When unstrained LaAs (Fm-3m) is measured, the volume is 29.09 Å³/atom (diffraction). When NaCl-type LaAs (+0.5% uniaxial strain along [111]) is calculated with rSCAN, the atomic volume is 30 Å³/atom.